First-principles data

Within GGA-PBE, baddeleyite-type TiO2 (biaxially strained by -1.6% in the (001) plane) is found to have an atomic volume of 9.8 Å3/atom. When unstrained TiO2 (P21/c) is measured, the volume is 8.68 Å³/atom (diffraction). Within GGA-PBE, YFe4As2 (P42/mnm, tetragonal) is found to have an atomic volume of 14.4 Å3/atom. ordered Mg0.2Zn0.8S0.2Se0.8 (Imm2, orthorhombic) (cell parameters taken from MgCd4SSe4) was studied in PBE+D3(BJ), where its calculated minimum direct energy gap equals 0.824 eV. Within GGA-PBEsol, Fe7CoMnNi5 (P4mm, tetragonal) (remark: doubtful) is found to have a theoretical density of 8.892 g cm⁻³, an average nearest-neighbour interatomic distance of 2.455 Å, a lattice constant a of 2.458 Å, a unit-cell parameter c of 24.66 Å and an average Mn-site bond length (12 nearest neighbors) of 2.455 Å.